* rock salt ZrN: MACE-MPA-0 (a learned potential that was trained on PBE), at its own relaxed structure and not DFT's enthalpy of formation -1.69 eV per atom [expt.: formation enthalpy = -365.3 kJ/mol, or -1.893 eV/atom (fcc metal lattice, 298 K)]
* C15 YIr2 [Fd-3m]: optB86b-vdW enthalpy of formation -0.82 eV per atom [expt.: formation enthalpy = -178.2 kJ/mol (powder, direct synthesis calorimetry at 1473 K)]
* Rb2Zn3(SeO3)4 [P21/c]: r²SCAN+D3 enthalpy of formation -1.34 eV per atom
* PrB6 [Pm-3m]: revPBE enthalpy of formation -0.47 eV per atom